When the mercury bismuth oxide HgBiO<sub>2</sub> (P4mm) (P = 4 GPa) is calculated with PBE, the a is 3.954 Å, the cell parameter along the c axis is 4.433 Å, the volumetric mass density is 10.58 g cm⁻³, the mean nearest-neighbour distance is 2.284 Å, the shortest bond length from Hg to its first coordination sphere is 2.403 Å and the longest Hg bond length in the first coordination shell is 2.403 Å.

When the cadmium mercury sulfide Cd<sub>5</sub>HgS<sub>6</sub> (Cm) is calculated with PBEsol, the a is 21.45 Å, the cell length b is 4.134 Å, the cell parameter along the c axis is 7.152 Å, the volumetric mass density is 5.303 g cm⁻³, the mean nearest-neighbour distance is 2.527 Å and the conventional-cell β is 109.4 °.

We ran rev-vdW-DF2 on GeBi<sub>2</sub>Sb<sub>2</sub>Te<sub>7</sub> (P-3m1) and found that its a is 4.346 Å, its cell parameter along the c axis is 23.84 Å, its volumetric mass density is 6.929 g cm⁻³ and its mean nearest-neighbour distance is 3.060 Å.

We ran PBEsol on Ti4C3N (R-3m) and found that its a is 3.023 Å, its cell parameter along the c axis is 29.58 Å, its volumetric mass density is 5.139 g cm⁻³, its mean nearest-neighbour distance is 2.122 Å, its shortest bond length from N to its first coordination sphere is 2.147 Å and its longest N bond length in the first coordination shell is 2.147 Å.

When the cadmium zinc oxide CdZnO<sub>2</sub> (Pmc2<sub>1</sub>) (under uniaxial strain of +0.5% in the [100] direction) is calculated with PBE, the a is 3.457 Å, the cell length b is 6.058 Å, the cell parameter along the c axis is 5.572 Å, the volumetric mass density is 5.971 g cm⁻³, the mean nearest-neighbour distance is 2.058 Å and the shortest bond length from Cd to its first coordination sphere is 2.214 Å.

When a two-dimensional (2D) nanosheet of tantalum sulfide TaS<sub>2</sub> is calculated with PBEsol, the a is 3.299 Å, the mean nearest-neighbour distance is 2.462 Å and the thickness d from the bottommost to the topmost atom is 3.119 Å.

We ran PBE on hexagonal YPdAl (P-62m) (-3% biaxial strain in the (11-20) plane) and found that its a is 7.079 Å, its cell parameter along the c axis is 3.938 Å, its volumetric mass density is 6.279 g cm⁻³, its mean nearest-neighbour distance is 2.737 Å, its shortest bond length from Y to its first coordination sphere is 2.882 Å and its longest Y bond length in the first coordination shell is 3.297 Å. In experiments on unstrained YPdAl (P-62m), a = 7.22, c = 3.943 Å (300 K, X-ray powder diffraction).

We ran PBE on the palladium chromium oxide PdCrO<sub>2</sub> (C2/m) (under uniaxial strain of +3% in the [010] direction) and found that its a is 4.959 Å, its cell length b is 3.066 Å, its cell parameter along the c axis is 6.278 Å, its volumetric mass density is 6.844 g cm⁻³, its mean nearest-neighbour distance is 1.988 Å and its shortest bond length from Cr to its first coordination sphere is 1.976 Å.

We ran PBE on fluorite-type NiSi<sub>2</sub> (P = 3 GPa) and found that its a is 5.408 Å, its volumetric mass density is 4.823 g cm⁻³, its mean nearest-neighbour distance is 2.342 Å, its shortest bond length from Si to its first coordination sphere is 2.342 Å, its longest Si bond length in the first coordination shell is 2.342 Å and its change in cell volume is -1.995 %. In the lab, NiSi2 (cubic, Fm-3m) at ambient pressure shows a density of 4.83 g/cm³ (298 K). In the lab, NiSi2 (fluorite, Fm-3m) at ambient pressure shows a = 5.395 Å.

We ran PBEsol on the chromium niobium nitride CrNbN<sub>2</sub> (P4/mmm) and found that its a is 3.026 Å, its cell parameter along the c axis is 4.219 Å, its volumetric mass density is 7.432 g cm⁻³ and its mean nearest-neighbour distance is 2.109 Å.

We ran PBEsol on AuCuSnBi intermetallic (P3m1) and found that its a is 4.365 Å, its cell parameter along the c axis is 5.267 Å, its volumetric mass density is 11.24 g cm⁻³ and its mean nearest-neighbour distance is 2.688 Å.

We ran PBE on SmSbTe (P4/nmm) and found that its a is 4.389 Å, its cell parameter along the c axis is 9.436 Å, its volumetric mass density is 7.304 g cm⁻³, its mean nearest-neighbour distance is 3.160 Å, its shortest bond length from Sm to its first coordination sphere is 3.189 Å and its longest Sm bond length in the first coordination shell is 3.470 Å.

We ran PBE on the terbium iron antimonide Tb<sub>5</sub>Fe<sub>4</sub>Sb<sub>4</sub> (R3m) and found that its a is 4.527 Å and its cell parameter along the c axis is 49.55 Å.

When Pb3ZrSn2O9 (Cmmm) is calculated with r2SCAN, the a is 5.802 Å, the cell length b is 17.43 Å, the cell parameter along the c axis is 4.120 Å, the volumetric mass density is 8.720 g cm⁻³ and the mean nearest-neighbour distance is 2.179 Å.

When Bi<sub>2</sub>Se<sub>3</sub>O<sub>10</sub> (C2/c) ((001)-plane biaxial strain: -3.6%) is calculated with PBE, the a is 15.59 Å, the cell length b is 7.598 Å, the cell parameter along the c axis is 8.208 Å, the volumetric mass density is 5.985 g cm⁻³, the mean nearest-neighbour distance is 1.791 Å and the shortest bond length from Bi to its first coordination sphere is 2.264 Å. Experimentally, Bi2Se3O10 (C2/c) has b = 7.438 Å (single crystal, 173 K, single-crystal X-ray diffraction, on the paper's own axes).

When VTa2NbO8 (Cmmm) is calculated with PBEsol, the a is 6.732 Å, the cell length b is 6.800 Å, the cell parameter along the c axis is 5.955 Å, the volumetric mass density is 7.721 g cm⁻³, the mean nearest-neighbour distance is 2.006 Å and the shortest bond length from Ta to its first coordination sphere is 1.998 Å.

We ran rVV10 on orthorhombic SnS (Pnma) ((100)-plane biaxial strain: -2.4%) and found that its a is 11.67 Å, its cell length b is 3.967 Å, its cell parameter along the c axis is 4.328 Å, its volumetric mass density is 5.000 g cm⁻³, its mean nearest-neighbour distance is 2.688 Å and its shortest bond length from Sn to its first coordination sphere is 2.688 Å. Experimentally, SnS (orthorhombic layered, Pnma) has a = 3.98, b = 4.33, c = 11.18 Å (on the paper's own axes). Experimentally, unstrained SnS (herzenbergite, Pnma) has a density of 5.2 g/cm³ (from X-ray cell).

When MoSeTe (P-6m2) ((0001)-plane biaxial strain: +1%) is calculated with PBE+D3(BJ), the a is 3.412 Å, the cell parameter along the c axis is 13.12 Å, the volumetric mass density is 7.596 g cm⁻³, the mean nearest-neighbour distance is 2.627 Å, the shortest bond length from Se to its first coordination sphere is 2.556 Å and the longest Se bond length in the first coordination shell is 2.556 Å.

We ran PBE+U on the manganese indium gallium oxide Mn<sub>2</sub>InGaO<sub>5</sub> (P6<sub>3</sub>/mmc) and found that its a is 3.430 Å and its cell parameter along the c axis is 23.04 Å.

When the barium hafnium titanium oxide Ba<sub>3</sub>HfTi<sub>2</sub>O<sub>9</sub> (Cmmm) (under uniaxial strain of +1% in the [100] direction) is calculated with PBE, the a is 5.832 Å, the cell length b is 17.29 Å, the cell parameter along the c axis is 4.098 Å, the volumetric mass density is 6.674 g cm⁻³, the mean nearest-neighbour distance is 2.180 Å and the shortest bond length from Hf to its first coordination sphere is 2.049 Å.

When Sn2S2SeTe (P3m1) is calculated with PBE+D3(BJ), the a is 3.790 Å, the cell parameter along the c axis is 12.15 Å, the volumetric mass density is 5.580 g cm⁻³, the mean nearest-neighbour distance is 2.704 Å, the shortest bond length from S to its first coordination sphere is 2.619 Å and the longest S bond length in the first coordination shell is 2.628 Å.

We ran PBE+D3(BJ) on SbTaBi2I2 (P-6m2) and found that its a is 3.602 Å, its cell parameter along the c axis is 15.18 Å, its volumetric mass density is 9.485 g cm⁻³ and its mean nearest-neighbour distance is 3.075 Å.

We ran PBEsol on ZnSiBi<sub>2</sub> (P4/mmm) and found that its a is 3.657 Å, its cell parameter along the c axis is 6.912 Å, its volumetric mass density is 9.188 g cm⁻³ and its mean nearest-neighbour distance is 3.096 Å.

When Zn4SSeTe2 (P3m1) is calculated with PBE, the a is 4.170 Å, the cell parameter along the c axis is 13.63 Å, the volumetric mass density is 5.078 g cm⁻³ and the mean nearest-neighbour distance is 2.507 Å.